PBE predicts that WVN2 (space group #51) has a volume per atom of 9.5 Å3/atom. PBEsol predicts that AlBP2 (space group P3m1) has a volume per atom of 15.8 Å3/atom. r2SCAN predicts that Si3Ge3Sn2 (space group #6) (1/1 superlattice) has a volume per atom of 24.6 Å3/atom. PBEsol gives CaLaPbSn5 (space group #25) (1/1 superlattice) a volume per atom of 26.6 Å3/atom. PET-MAD-S 1.6 (machine-learned potential) gives ZnCdHg2S4 (space group Pm) (3 + 3 superlattice) a volume per atom of 24.2 Å3/atom. SevenNet-0 (machine-learned potential) predicts that rutile VO2 (space group P42/mnm) has a volume per atom of 10.4 Å3/atom. When VO2 (P42/mnm) is measured, the volume is 9.77 Å³/atom (diffraction). PBEsol gives PtSeTe (space group #156) a volume per atom of 21.8 Å3/atom. PET-MAD-S 1.6 (machine-learned potential) predicts that Mg4SiGe (space group #123) (1/1 superlattice) has a volume per atom of 21.3 Å3/atom.